First-principles data

Compound & Symmetry & System & lab value & Theory & Result \\
\hline
GaAl$_{2}$N$_{3}$ & Cm & Ga-site Si ($\mathrm{Si_{Ga}}$) (site 2 of 2), site fraction 1/6 & - & PBE & lattice constant a 11.59 Å; lattice constant b 3.158 Å; lattice constant c 7.472 Å; mean distance from the doped site to its 4 nearest neighbours 1.789 Å; change in volume per atom 0.046 % \\
zinc-blende Si$_{0.5}$Ge$_{0.5}$ & - & (1 1 0)-oriented surface, H-terminated 6.0 Å slab & - & LDA & calculated smallest direct gap 1.533 eV \\
NbW$_{3}$Mo$_{3}$ & R3m & neutral Mo vacancy ($\mathrm{V_{Mo}}$) (next to 3 Mo, 3 Nb and 2 W), 28-atom supercell & - & PBEsol & mean outward shift of the defect site's first shell of neighbours -0.030 Å; largest shift of a host atom 0.094 Å \\
manganese ditelluride & Pa-3 & (0 0 1)-oriented surface, 9.6 Å thick & - & PET-OMat-S (machine-learned potential) & surface energy 0.48 J/m2 \\
Bi$_{2}$Sb$_{4}$Se$_{6}$Te$_{3}$ & C2/m & two-dimensional (2D) nanosheet, thickness 1 layer & - & PET-OMat-S+D3(BJ) (machine-learned potential) & formation energy -0.17 eV/atom \\
ordered Sn$_{1.5}$GeSi$_{0.5}$N$_{4}$ & C2/m & - & - & HSE06@PBE & calculated widest gap near the Fermi level 2.214 eV; calculated gap between filled and empty levels 2.214 eV \\
ZrSiC$_{2}$ & P6$_{3}$mc & (10-10)-oriented surface, 5.7 Å thick & - & PBEsol & ionization energy 3.04 eV \\
NaCl-type strontium monotelluride & - & (1 1 0)-oriented surface, 9.5 Å thick & bulk SrTe (Fm-3m): smallest direct gap = 3.6 eV (optical spectroscopy) & WC & calculated smallest direct gap 2.130 eV \\